DFT (PBEsol) predicts that a (100) film of V3Mo (about 9 Å thick ({100} on the underlying cubic axes), with Ta for the outermost V) has a mean NN distance of 2.545 angstrom, a distance between the outermost atomic planes of 7.709 angstrom and a d_NN between a substituted site and the rest of the film of 2.509 angstrom.
vdW-DF2 gives Zn4CaBaO6 (C2/m, monoclinic) (remark: doubtful: it includes the strain energy of another functional's geometry) an alloy formation enthalpy from the Immm parent compounds BaZn2O3 and CaZn2O3 of 32.25 meV atom⁻¹.
r2SCAN+D4 predicts that In6TeS2Se3 (P3m1) (remark: doubtful: it includes the strain energy of another functional's geometry) has a formation energy per atom of -0.6 eV/atom.
DFT (PBEsol) predicts that the (110) facet of GaAu (Pnma, orthorhombic) (film 4.7 angstroms in thickness) has a workfunction of 4.6 eV.
M06-SX predicts that B4PN3 (Imm2, orthorhombic) has a calculated band gap of 2.5 eV.
DFT (PBEsol) predicts that the (100) surface of AuAg2In (I4/mmm) (8.2 Å film) has a workfunction of 4.5 eV.
PBEsol+DMFT gives a neutral vacant Al site (Va_Al) (12-fold site) in Al2CrHf3C2 (P3m1, trigonal) (simulation box of 32 atoms) a largest persistent d-electron local moment in the paramagnet of 1.100 Bohr magnetons and a largest instantaneous d-shell magnetic moment of 2.284 Bohr magnetons.
rSCAN gives B5P2AsSb2 (P1, triclinic) a reciprocal of the direction-averaged inverse hole effective mass of 0.306 m0.
HSEsol gives Ni3PtCoFe3 (Fmmm, orthorhombic) a DOS within ~0.4 eV of E_F of 0.257 states/eV per atom, an electron spin polarization in an energy window around E_F of -30.11 % and a largest atomic spin magnetic moment of 3.368 Bohr magnetons.
DFT (PBEsol) gives TiNb5Co8Ag2 (P2/m) a formation energy per atom of -0.1 eV/atom.
SCAN+rVV10 gives the (010) surface of YAsS (Pnma) (9.4 Å film) (remark: doubtful) a workfunction of 4.6 eV.
hybrid DFT (HSE06) gives the (100) facet of Pt5Ge2 (C2/c, monoclinic) (film 10.7 angstroms in thickness) a calculated band gap of 0.0 eV.
PET-OMAD-S+D3(BJ) (machine-learned potential) gives a 2D sheet of Sc2Se3 (P-3m1, trigonal) (1L) a formation energy per atom of -1.6 eV/atom.
When bulk InSbSe3 (α, orthorhombic) is measured, the band gap is 1.1 eV. HSE06+D3 predicts that a 2D sheet of InSbSe3 (P3m1, trigonal) (3-layer-thick film) has a calculated band gap of 0.4 eV.
DFT (PBEsol) gives neutral Ni on the Fe site (Ni_Fe) in Ni2RhFe (P4/mmm, tetragonal) (32-atom supercell, referenced to the pure elements) a defect formation energy of 0.5 eV.
rMS-RPBEl gives neutral Zn on the Ag site (Zn_Ag) (11-fold site) in Sn2ZnAg6 (Immm, orthorhombic) (27-atom supercell, referenced to the pure elements) (remark: doubtful: it includes the strain energy of another functional's geometry) a defect formation energy of 0.0 eV.
hybrid DFT (HSE06) gives the (100) facet of ZnCd4S4Te (I-4m2, tetragonal) (film 6.2 angstroms in thickness) a calculated minimum direct energy gap of 1.890 eV.
PET-MAD-S 1.6 (machine-learned potential) gives Al2PdCaSi (Fmm2, orthorhombic) a polycrystalline shear modulus in the Voigt-Reuss-Hill approximation of 46.18 GPa, an E_VRH of 117.5 GPa, a Poisson's ratio (Voigt–Reuss–Hill average) of 0.272, a longitudinal sound speed in the polycrystalline material of 6.002 km/s, a transverse elastic wave velocity in the polycrystal of 3.360 km/s and a Θ_D (elastic) of 420.6 K.
Experimentally, PbO2 (Pbcn) has a = 4.947, b = 5.951, c = 5.497 Å (diffraction, on the paper's own axes). DFT (PBEsol) predicts that scrutinyite (PbO2) has a cell length a of 5.066 angstrom, a unit-cell edge length b of 5.932 angstrom and a unit-cell parameter c of 5.479 angstrom.
MS0 predicts that a (001) surface slab of NiY2Si2 (thickness: approx. 9 Å, indexing: ordered cell, substitution: La for outermost Y) has a workfunction of 2.2 eV.
PBEsol+DMFT predicts that FeBaO3 (Pm-3m, cubic) has a largest persistent d-electron local moment in the paramagnet of 3.748 Bohr magnetons and a largest instantaneous d-shell magnetic moment of 3.911 Bohr magnetons.
DFT (r2SCAN) predicts that the (101) surface of Cr2CoB2 (P4/mbm) (5.2 Å film) has a mean NN distance of 1.972 angstrom, a distance between the top and bottom atomic planes of the slab of 4.761 angstrom and a smallest interatomic separation of 1.724 angstrom.
vdW-DF2 gives neutral K on the Sr site (K_Sr) in SrKBrI2 (Cmcm, orthorhombic) (simulation box of 30 atoms) a total spin magnetic moment of the cell of 1.004 Bohr magnetons and a largest atomic spin magnetic moment of 0.115 Bohr magnetons.
DFT (PBEsol) predicts that the (110) surface of HfZr4C5 (I4/mmm) (7.0 Å film) has a DOS within ~0.2 eV of E_F of 0.193 states/eV per atom.
vdW-DF predicts that a (110) surface slab of IrMo (slab thickness ca. 10 Å, Miller indices {100} in the underlying cubic lattice, Co substitution at the outermost Ir positions) (remark: doubtful) has a largest atomic spin magnetic moment of 0.704 Bohr magnetons.
optPBE-vdW predicts that the (110) facet of AgBaSbSe3 (P2_1/m, monoclinic) (film 11.3 angstroms in thickness) has an ionization potential (IP) of 4.5 eV.
hybrid DFT (HSE06) gives Zn2Rh3Ba (P6/mmm, hexagonal) a cell volume per atom of 18 A^3/atom.
hybrid DFT (HSE06) gives Rh7Sc4Ge6 (Im-3m, cubic) a DOS within ~0.4 eV of E_F of 0.331 states/eV per atom.
DFT (PBEsol) gives V3NbSr5O15 (P3m1, trigonal) (remark: doubtful) a CBM effective mass of 1.44 m0.
hybrid DFT (HSE06) gives the (110) facet of L21 AlPd2Sc (film 4.5 angstroms in thickness) a calculated band gap of 0.0 eV.
DFT (r2SCAN) predicts that the (11-20) facet of PbMnTeO6 (P312, trigonal) (film 7.7 angstroms in thickness) (remark: not the ground state) has a net magnetic moment μ of 0.3 μB per atom.
In experiments on GeO2 (rutile, P42/mnm), the band gap is 4.68 eV. HISS predicts that alpha-cristobalite GeO2 (P41212) has a calculated minimum direct energy gap of 6.628 eV.